crystal	space group	system	theory	result	measured
TiW3	P4/mmm	-	r²SCAN	phonon-limited resistivity at 300 K 7.3 μΩ cm	-
rutile SnO2	P42/mnm	started as Pnnm	GGA-PBEsol	volume 12.2 Å³/atom	volume = 11.91 Å³/atom (diffraction)
ordered SrTe0.25S0.75	Pm-3m	-	GGA-PBEsol	density 4.069 g/cm³; mean distance to the nearest neighbour 3.083 Å; lattice constant a 6.166 Å; mean distance from S to its 6 nearest neighbours 3.083 Å; mean distance from Te to its 6 nearest neighbours 3.083 Å	-
GaBP2	P-4m2	biaxially strained by -1.5% in the (001) plane, cell otherwise fixed	rSCAN	calculated smallest direct gap 0.921 eV	-
CsO	Immm	+1.2% biaxial strain in the (001) plane	BLYP+D3	volume 28.8 Å³/atom	unstrained CsO (Immm): volume = 26.11 Å³/atom (diffraction)
Nb	Im-3m	at a pressure of 3 GPa	GGA-PBEsol	lattice constant a 3.257 Å; density 8.930 g/cm³; mean distance to the nearest neighbour 2.821 Å; shortest distance from Nb to its first shell of neighbours 2.821 Å; longest distance from Nb to its first shell of neighbours 2.821 Å; change in volume -1.557 %	Nb (bc cubic, Im-3m) at ambient pressure: density = 8.57 g/cm³ (293 K); Nb (bcc, Im-3m) at ambient pressure: a = 3.301 Å (298 K)
hafnon (HfSiO4)	-	at a pressure of 12 GPa	HSE06@PBE	calculated smallest direct gap 8.117 eV	-
wurtzite ZnO	P63mc	(0001) biaxial strain, ε = -2.25%	GLLB-SC	mean electron mass 0.23 m_e	unstrained ZnO (wurtzite, P63mc): electron mass = 0.28 m_e (isotropic)
rock-salt LaS	-	-	GGA-PBE	density of states within about 0.2 eV of the Fermi level 0.578 states/eV per atom; mean Fermi velocity 6.905 10⁵ m/s	-
CaF2-type CoSi2	-	at a pressure of 15 GPa	MACE-MPA-0 (machine-learned potential)	volume 12.1 Å³/atom	CoSi2 (Fm-3m) at ambient pressure: volume = 12.87 Å³/atom (diffraction)
layered LiRhO2	R-3m	-	GGA-PBEsol	volume 9.3 Å³/atom	-
α-GeTe	-	biaxially strained by +3% in the (11-20) plane, cell otherwise fixed	GGA-PBEsol	mean distance to the nearest neighbour 2.838 Å; shortest distance from Ge to its first shell of neighbours 2.838 Å; longest distance from Ge to its first shell of neighbours 3.275 Å	-
NaI	Fm-3m	-	WC	hole mass (harmonic mean over directions) 0.739 m_e	-
rock-salt PbSe	Fm-3m	+4.5% uniaxial strain along [001], other dimensions held	WC	mean electron mass 0.13 m_e	unstrained PbSe (Fm-3m): electron mass = 0.3 m_e (density-of-states)
cubic ZnTe	-	-	GGA-PBE	calculated band gap 1.13 eV	band gap = 2.2 eV (approximate)
B2 AuZn	Pm-3m	-0.5% uniaxial strain along [111]	GGA-PBEsol	lowest optical phonon at the zone centre (negative if imaginary) 142.8 cm⁻¹	-